DFT results

Calculations on CaPb2O3 (I4/mmm) with HSE06 yield a calculated min. direct gap of 2.09 eV. Calculations on AlAg2BS4 (I-42m, No. 121) with HSE06 yield a calculated min. direct gap of 2.55 eV. Calculations on U2Cs2O7 (C2/m, No. 12) with HSE06 yield a calculated min. direct gap of 3.52 eV. Calculations on LiHF2 (Pnnm, No. 58) with HSE06 yield a calculated min. direct gap of 11.06 eV. With HSE06, we obtain for KPO3 (P21/c, No. 14) a calculated min. direct gap of 7.30 eV. Calculations on aluminogermanate sodalite Al3Na4Ge3O12I with HSE06 yield a calculated min. direct gap of 4.85 eV and a calculated SOC-corrected band gap of 4.56 eV. Calculations on HCl (Cmc21) with r2SCAN+rVV10 yield a calculated min. direct gap of 6.35 eV. Calculations on ThCa2As2Br2 (R-3m, No. 166) with HSE06 yield a calculated min. direct gap of 1.88 eV. With r2SCAN+rVV10, we obtain for CuK2Sb (Cmcm, No. 63) a calculated min. direct gap of 1.46 eV. With HSE06, we obtain for GeNH3Br2 (Cm, No. 8) a calculated min. direct gap of 3.58 eV. Calculations on TlBaScBr6 (P321) with HSE06 yield a calculated min. direct gap of 4.13 eV. With r2SCAN, we obtain for Hg3As4O12 (P-31m, No. 162) a calculated min. direct gap of 2.17 eV. With HSE06, we obtain for Ta2ZnSr3O9 (P-3m1, No. 164) a calculated min. direct gap of 5.29 eV. Calculations on TiHfK4O6 (Cm, No. 8) with r2SCANh yield a calculated min. direct gap of 5.17 eV, a calculated SOC-corrected band gap of 5.16 eV and a density ρ of 3.97 g/cm³. With r2SCAN, we obtain for PtLiO2 (C2/m, No. 12) a calculated min. direct gap of 0.71 eV. Calculations on beta-TeO2 (Pbca) with r2SCAN+rVV10 yield a calculated min. direct gap of 2.56 eV. In the lab, it shows an optical gap of 3.7 eV (optical absorption). With HSE06, we obtain for CaCs2GeBr6 (R-3, No. 148) a calculated min. direct gap of 4.06 eV. Calculations on PtPdSBr2 (Cm, No. 8) with HSE06 yield a calculated min. direct gap of 2.15 eV. With HSE06, we obtain for AgMgF5 (P21/m) a calculated min. direct gap of 3.56 eV. With HSE06+D3, we obtain for Sc2Se2BrCl (Pmm2, No. 25) a calculated min. direct gap of 2.29 eV, a density ρ of 4.08 g/cm³ and a decomposition energy (negative if stable) of 18 meV per atom. With HSE06, we obtain for AcGaO3 (R-3c) a calculated min. direct gap of 5.03 eV and a density ρ of 9.35 g/cm³. Calculations on LaNaSe2 (R-3m, No. 166) with HSE06 yield a calculated min. direct gap of 3.48 eV, a density ρ of 4.65 g/cm³ and a decomposition energy (negative if stable) of -58 meV per atom. With HSE06, we obtain for ZnLa2BaO5 (I4/mcm, No. 140) a calculated min. direct gap of 4.93 eV. With HSE06, we obtain for Mn2Ba2OSe2F2 (I4/mmm, No. 139) a calculated min. direct gap of 3.15 eV.